CuZn2AlS4 (space group #31) / HSE / calculated band gap: 3.16 eV
CuAlSi2P4 (space group I-4) / HSE / complexity factor of the holes in HSE06: 2.3 / hole mass in HSE06, in the lightest direction: 0.49 mₑ / hole mass in HSE06, in the heaviest direction: 0.55 mₑ / least vertical distance from the holes' band to the next, near its edge, in HSE06: 0.03 eV / assured complexity factor of the holes in HSE06: 2.3 / assured density-of-states mass of the holes in HSE06: 0.91 mₑ
GdAg7TiV7O8F32 (space group #1) / r²SCAN / shear modulus: 15 GPa / Young's modulus: 39 GPa
Rh2SbTe(10-12) surface (space group #187) / r²SCAN+rVV10 / surface energy: 1.12 J/m2
PbFCl-type BiOBr / HSE / calculated band gap: 3.08 eV [experiment: band gap 2.75 eV]
Ti2O3 (space group #63) / r²SCAN+U / density: 4.36 g/cm³ [experiment: Ti2O3 (corundum, R-3c): density 4.49 g/cm³]
KNaBa7Al12O24Te (space group #6) / r²SCAN / density: 3.43 g/cm³ / energy above competing phases: 11 meV/atom / cohesive energy: 5.94 eV/atom
MgAl2GeAs4(010) surface (space group #31) / r²SCAN+rVV10 / ionization potential: 5.55 eV
Mo3Au2N2 (space group #164) / r²SCAN / shear modulus: 65 GPa / Young's modulus: 180 GPa
LaCoGe(100) surface (space group #198), no spin / r²SCAN / work function: 2.90 eV
Cs3AsS4 (space group #62) / r²SCAN+rVV10 / magnetic moment: 0.00 μB/atom
chalcopyrite Ga0.5Al0.5As / the study of doping limits (r²SCAN, against HSE06's band edges) / p-type doping limit above the valence-band top: -0.52 eV / n-type doping limit below the conduction-band bottom: -0.07 eV
Hg2Ta2O7 (space group #227) / HSE / volume: 13.1 Å³/atom
Cs3BiSe4 (space group #62) / r²SCAN+rVV10 / density: 4.47 g/cm³ / energy above competing phases: 88 meV/atom / cohesive energy: 2.92 eV/atom
Cs8PdI6 (space group P4/mmm), (001) surface / r²SCAN+rVV10 / surface energy: 0.29 J/m2
NaSbTeO6 (space group P-31c) / r²SCAN / formation energy: -1.47 eV/atom
GeS (space group #11) / r²SCAN+rVV10 / volume: 20.9 Å³/atom [experiment: GeS (Pnma): volume 20.54 Å³/atom (diffraction)]
cubic antiperovskite Mg3SbN(100) surface / r²SCAN (remark: may be polar) / surface energy: 1.17 J/m2
TiGe2O6(101) surface (space group #136) / r²SCAN / surface energy: 1.03 J/m2
SbTe5 (space group #5) / r²SCAN+D4 / volume: 35.5 Å³/atom
ordered MgHf0.9375Ti0.0625N2 (space group #115) / r²SCANh / volume: 11.0 Å³/atom
Ba2MgH6 (space group P-3m1) / r²SCAN+rVV10 / magnetic moment: 0.00 μB/atom
Ga2GeO5 (space group Pnma) / HSE / calculated band gap: 4.42 eV
Zr15WO9N16(-311) surface (space group #1) / r²SCAN / surface energy: 1.48 J/m2